Calculated properties

DFT (PBEsol) run on Co2Ga2Ge (space group P-3m1, no. 164), -1% biaxial strain parallel to (0001) finished: DOS within ~0.2 eV of EF = 0.635 states/eV per atom, energy relative to the unstrained structure = 2.929 meV/atom, average in-plane stress (σxx + σyy)/2 (tensile > 0) = -3.416 GPa
PBEsol+SOC run on UNiGa5 (space group P4/mmm, no. 123) (remark: not the ground state; doubtful) finished: DOS within ~0.2 eV of EF = 1.108 states/eV per atom, max. atomic spin moment ms = 0.438 μ_B, maximum on-site orbital magnetic moment (absolute value) = 0.464 μ_B
OFR2 run on TlGeTe3 (space group P21/m, no. 11), at a pressure of 2 GPa (remark: doubtful: the cells may differ in a second way, such as a distortion that only some of them made, so their differences needn't come from the stated change) finished: DOS within ~0.2 eV of EF = 0.388 states/eV per atom
MS-B86bl run on AuSe2Br6 (space group P-1, no. 2), at a pressure of 4 GPa finished: DOS within ~0.2 eV of EF = 0.301 states/eV per atom
r²SCAN+rVV10 run on MnIr2Al4 (space group R-3m, no. 166) finished: DOS within ~0.2 eV of EF = 0.261 states/eV per atom, spin polarisation near the Fermi level = -25.99 %, max. atomic spin moment ms = 3.512 μ_B
optPBE-vdW run on Pt3PdNi4 (space group Pmm2, no. 25) finished: DOS within ~0.2 eV of EF = 1.575 states/eV per atom, spin polarisation near the Fermi level = -47.00 %, max. atomic spin moment ms = 0.715 μ_B
r2SCAN meta-GGA run on Cr2CuN (space group Pmmn, no. 59) finished: DOS within ~0.2 eV of EF = 0.828 states/eV per atom
DFT-LDA run on ordered AgSbSe0.5S2.5 (space group Cm, no. 8), at a pressure of 6 GPa finished: DOS within ~0.2 eV of EF = 0.520 states/eV per atom
DFT (PBEsol) run on ScPd2Cd (space group Fm-3m) finished: DOS within ~0.2 eV of EF = 0.577 states/eV per atom, mean Fermi speed = 6.256 10⁵ m/s, Hill shear modulus = 20.60 GPa, polycrystalline Young's modulus (Hill) = 58.76 GPa, elastic constant C11 = 133.8 GPa, elastic constant C12 = 131.8 GPa
r2SCAN meta-GGA run on CuTa4W5 (space group P4/mmm) finished: DOS within ~0.2 eV of EF = 0.566 states/eV per atom
DFT (PBEsol) run on HfW3C2N2 (space group C2/m, no. 12) finished: DOS within ~0.2 eV of EF = 0.244 states/eV per atom
DFT (PBEsol) run on CsNaLaRuO6 (space group F-43m, no. 216) finished: DOS within ~0.2 eV of EF = 0.499 states/eV per atom
optB88-vdW run on MnIrCoGe (space group F-43m, no. 216) finished: DOS within ~0.2 eV of EF = 0.275 states/eV per atom, mean Fermi speed = 5.576 10⁵ m/s, spin polarisation near the Fermi level = 97.07 %, max. atomic spin moment ms = 3.295 μ_B
DFT (PBEsol) run on Ni5In2Bi (space group I4/mmm, no. 139) finished: DOS within ~0.2 eV of EF = 0.687 states/eV per atom, Hill shear modulus = 39.49 GPa, polycrystalline Young's modulus (Hill) = 108.4 GPa, elastic constant C11 = 159.1 GPa, elastic constant C12 = 134.5 GPa, elastic constant C13 = 129.6 GPa
DFT-LDA run on D019 Fe3Ga, under uniaxial strain of +1% in the [0001] direction finished: DOS within ~0.2 eV of EF = 0.887 states/eV per atom, spin polarisation near the Fermi level = 22.44 %, max. atomic spin moment ms = 2.000 μ_B, energy relative to the unstrained structure = 1.088 meV/atom, stress along the uniaxial loading direction (positive for tension) = 3.026 GPa [measured: unstrained Fe3Ga (Fm-3m): ordered moment = 2.5 μB (for Fe)]
DFT-LDA run on CoPd3 (space group Cmmm, no. 65) finished: DOS within ~0.2 eV of EF = 1.373 states/eV per atom, mean Fermi speed = 2.639 10⁵ m/s, spin polarisation near the Fermi level = -61.85 %, max. atomic spin moment ms = 2.015 μ_B, M_orb for the most magnetic atomic species = 0.131 μ_B [measured: CoPd3 (alloy, Fm-3m): ordered moment = 2 μB (for Co, neutron diffuse scattering)]